Computed values

[PET-OMat-S+D3(BJ) (machine-learned potential)] Sn2Os3Nb2 (R3m), -1% uniaxial strain along [0001]: energy difference ΔE with respect to the unstrained lattice = 1.307 meV/atom, uniaxial stress σ (positive in tension) = -2.398 GPa
[HSE06] AgFeSnSe4 (Imma), +2% biaxial strain in the (001) plane, other dimensions held: total magnetic moment per atom = 0.1 μB per atom
[HSE06] VNbMgO6 (Cm): density = 4.168 g/cm3, mean NN distance = 1.797 Å, unit-cell edge length a = 9.505 Å, b = 3.613 Å, c-axis length = 6.699 Å, cell angle beta (conventional cell) = 113.8 degrees
[PBEsol] Sn3Ge2 (Imm2): mean density of states in a window of roughly ±0.2 eV centred on E_F = 0.088 states/eV per atom
[SevenNet-l3i5 (machine-learned potential)] CrMo2Zr2C5 (R3m), -1% uniaxial strain along [0001]: energy difference ΔE with respect to the unstrained lattice = 0.916 meV/atom, uniaxial stress σ (positive in tension) = -2.652 GPa
[r²SCAN+SOC] Mo2V3Zr2 (R-3m): calculated band gap = 0.0 eV
[PET-OMat-S (machine-learned potential)] NiK3O2 (P42/mnm), -1% biaxial strain in the (110) plane: energy difference ΔE with respect to the unstrained lattice = 0.895 meV/atom, avg. in-plane stress (+ = tension) = -0.668 GPa
[HSEsol] LiFeBr2I2 (C2), +0.75% biaxial strain in the (001) plane: total magnetic moment per atom = 0.0 μB per atom
[MEAM (force field)] Ni4Pd5 (Immm), +2% uniaxial strain along [100]: energy difference ΔE with respect to the unstrained lattice = 2.616 meV/atom, uniaxial stress σ (positive in tension) = 3.022 GPa
[PBEsol] HgCd2Se2Te (Cm): heat of formation = -0.4 eV per atom
[PBEsol] Au2PtLa (C2/c), +1.6% uniaxial strain along [100]: mean density of states in a window of roughly ±0.2 eV centred on E_F = 0.434 states/eV per atom, energy difference ΔE with respect to the unstrained lattice = 1.274 meV/atom, uniaxial stress σ (positive in tension) = 1.198 GPa
[HSEsol] GaInAg2Se4 (P-3m1): calculated lowest direct bandgap = 0.798 eV [measured: AgGa0.5In0.5Se2 (alloy, I-42d): band gap = 1.4 eV (optical transmission edge)]
[PBEsol] SnFe7 (I4/mmm): heat of formation = 0.0 eV per atom
[optB88-vdW] tausonite (TiSrO3), +2.4% biaxial strain in the (111) plane, other dimensions held: energy difference ΔE with respect to the unstrained lattice = 17.43 meV/atom, avg. in-plane stress (+ = tension) = 9.265 GPa
[TPSS] marcasite FeS2 (Pnnm), -1.2% uniaxial strain along [010]: volume per atom = 13 Å^3/atom [measured: unstrained FeS2 (Pnnm): volume = 13.61 Å³/atom (diffraction)]
[r2SCAN] Ga5Ru2Sr (Immm): unit-cell edge length a = 3.980 Å, b = 7.113 Å, c-axis length = 10.51 Å, density = 7.126 g/cm3, mean NN distance = 2.564 Å, shortest center-to-vertex distance in the Sr coordination polyhedron = 3.343 Å
[OFR2] Ni3Nb (P63/mmc) (remark: doubtful: it includes the strain energy of another functional's geometry): heat of formation = -0.3 eV per atom [measured: Ni3Nb (δ): formation enthalpy = -130 kJ/mol]
[PBEsol] PdTe (Fm-3m): mean density of states in a window of roughly ±0.2 eV centred on E_F = 0.609 states/eV per atom, mean Fermi speed = 9.517 10⁵ m/s, shear modulus (VRH average) = 22.26 GPa, Hill-averaged Young's modulus = 62.69 GPa, energy relative to the P63/mmc phase = 94.87 meV/atom, Poisson's ratio (Hill) = 0.408
[PET-OMat-S (machine-learned potential)] Sc3PtGaAl2SnGe (Ima2): shear modulus (VRH average) = 44.82 GPa, Hill-averaged Young's modulus = 115.4 GPa, Poisson's ratio (Hill) = 0.287, aggregate compressional wave velocity V_P = 4.891 km s⁻¹, v_t (polycrystal) = 2.673 km s⁻¹, Debye temperature derived from elastic moduli = 332.8 K
[r2SCAN] UCo2Ni2Pb (Imm2) (remark: doubtful): spin polarisation near the Fermi level = -49.20 %, maximum site-projected spin moment = 1.986 μ_B
[PBEsol] In2AgAsS2 (I-4m2): bulk modulus K = 60 GPa
[r2SCAN] Cu6CaSi2 (P4/mmm): unit-cell edge length a = 4.046 Å, c-axis length = 7.720 Å, density = 6.275 g/cm3, mean NN distance = 2.469 Å
[PBEsol] Cd2Zn4Se3Te3 (P3m1) (remark: doubtful: the gap is so narrow that the bands may be crossed or inverted): calculated band gap = 0.0 eV
[GAM] YSi3 (Pm-3m): volume per atom = 15 Å^3/atom